First-principles data

Crystal  Space group  System  Method  Calculated band gap [eV]  observed
CoGeLa  P4/nmm, tetragonal  -1.5% biaxial strain in the (001) plane  rVV10  0.0  -
GeIBr2  C2/m  at 3 GPa  DD-r²SCANH  3.6  -
wurtzite HgS  P63mc  -  PBE0  1.1  HgS (α (trigonal)): band gap 2.0 eV
O6SrTeZr  P312, trigonal  at 9 GPa  DD-r²SCANH  6.1  -
K2In  P6/mmm  -  HSE  0.0  -
ordered In0.4Ga0.6As  Cm, monoclinic  -  GGA-PBEsol  0.0  In0.4Ga0.6As (alloy, F-43m): band gap 0.9 eV (polycrystal, direct, n-type, extrapolated to 0 K, optical absorption)
Cr6IrRh  Pm-3  +2% biaxial strain in the (001) plane  r²SCAN  0.0  -
STe2Zn3  P3m1, trigonal  +1% uniaxial strain along [1-100]  HSE  1.2  -
Sr2AlNbO6 (strontium aluminum niobate)  P4/mmm, tetragonal  -  HSE  1.9  -
Bi4S7Sn  P-3m1, trigonal  -  SCAN+rVV10  0.7  -
Ru6TaTi5  Cmmm, orthorhombic  -2% biaxial strain in the (100) plane  GGA-PBEsol  0.0  -
BrCa4IN2  R-3m, rhombohedral  -  DD-r²SCANH  4.0  -
V3Te4Se2  P3m1  -  optB86b-vdW  0.0  -
AlKTe2  Cccm, orthorhombic  -  AM05  1.7  -
Pb2S3  P21/c, monoclinic  -  HSE  0.7  -
Co2Fe3Ni  C2/m, monoclinic  at 9 GPa  HSE12s  0.0  -
LaBi2O4Cl  P4/mmm  -  HSE  2.2  LaBi2O4Cl (P21/c): band gap 2.79 eV (powder, optical absorption edge)
2H-tungsten telluride  -  -1.5% uniaxial strain along [11-20]  rev-vdW-DF2  0.7  WTe2 (1T'): band gap 0.06 eV (monolayer, film, epitaxial, approximate, spin-orbit gap, STS and ARPES)
BaNa6Sb  R-3m  -  r²SCAN  0.0  -
AgI4Li3  Fmm2, orthorhombic  -  DSH  5.8  -
PbO (lead monoxide)  Pm-3m, cubic  -  r²SCAN  0.0  PbO (α, P4/nmm): band gap 1.96 eV (direct)
MoN2Ta3  P3m1, trigonal  -1.5% biaxial strain in the (0001) plane  optB88-vdW  0.0  -
BaPdSiGe2  I4mm  +2.25% biaxial strain in the (001) plane, other dimensions held  GGA-PBEsol  0.0  -
chalcopyrite zinc tin antimonide  -  -3% biaxial strain in the (110) plane  DFT-LDA  0.0  unstrained ZnSnSb2 (chalcopyrite, I-42d): band gap 0.4 eV (298 K)
InSbSe2Te  P3m1, trigonal  -  r²SCAN+rVV10  0.2  -
YLu2Au3  P4/mmm  -  OFR2  0.0  -
ClEuF  P4/nmm, tetragonal  +2% uniaxial strain along [001]  HSE  2.6  -
AlNdSi2  P-3m1, trigonal  +1.6% biaxial strain in the (0001) plane  HISS  0.0  -
AlFe2GaH12K2  C2, monoclinic  -  HSE  3.5  -
As2CV2  R-3m, rhombohedral  -1.5% biaxial strain in the (0001) plane  N12  0.0  -
N3NbVZr  Imm2, orthorhombic  -0.8% biaxial strain in the (001) plane  rSCAN  0.0  -
ordered In0.5Al0.5Bi  Amm2, orthorhombic  -  HSE  0.0  -